DFT results

When ordered CaAs0.25P2.75 in P1 (+1% biaxial strain in the (100) plane) is calculated with DSH, the calculated minimum direct energy gap is 2.094 eV. When LiAgCdSiSe3Te in P1 is calculated with HISS+SOC, the calculated minimum direct energy gap is 2.265 eV and the harmonic mean of the directional hole effective masses is 0.864 m₀. When ordered Mg0.5Hg0.5S in Pmn2_1 (on the lattice of MgHgSe2) is calculated with HISS, the calculated minimum direct energy gap is 3.035 eV. We ran hybrid DFT (HSE06) on potassium hexafluoroarsenate (KAsF6) in R-3 (+1.5% uniaxial strain along [0001]) and found that its calculated minimum direct energy gap is 8.142 eV. When 4H-tin disulfide (+0.75% shear strain between [1-100] and [11-20]) is calculated with rVV10, the calculated minimum direct energy gap is 1.203 eV. In the lab, unstrained SnS2 (P-3m1) shows a smallest direct gap of 2.88 eV (optical measurement). When Sc2ZnSnN4 in Pm is calculated with TASK, the calculated minimum direct energy gap is 1.821 eV. When LuFCl2 in C2/c is calculated with hybrid DFT (HSE06), the calculated minimum direct energy gap is 6.403 eV. We ran hybrid DFT (HSE06) on Sr2TaNO3 in Cmcm (-3.6% biaxial strain in the (010) plane, other dimensions held) and found that its calculated minimum direct energy gap is 1.841 eV. We ran hybrid DFT (HSE06) on zinc germanium phosphide (ZnGeP2) in P-4m2 and found that its calculated minimum direct energy gap is 1.130 eV. When ZnGeP2 (phase not stated) is measured, the smallest direct gap is 2.46 eV (120 K, thermoreflectance). When CsCuTe in P-6m2 is calculated with DFT-PBEsol, the calculated minimum direct energy gap is 0.709 eV. We ran GW (G0W0@r2SCAN) on IGZO (InGaZnO4) in R3m and found that its calculated minimum direct energy gap is 3.111 eV. Experimentally, InGaZnO4 (R-3m) has a band gap of 3.5 eV (single crystal). We ran PBEsol+D3 on ordered Ga0.25Al0.75N in P3m1 and found that its calculated minimum direct energy gap is 3.457 eV. In the lab, Ga0.25Al0.75N (alloy, wurtzite, P63mc) shows a band gap of 5.25 eV (film, 300 K, deep-UV photoluminescence).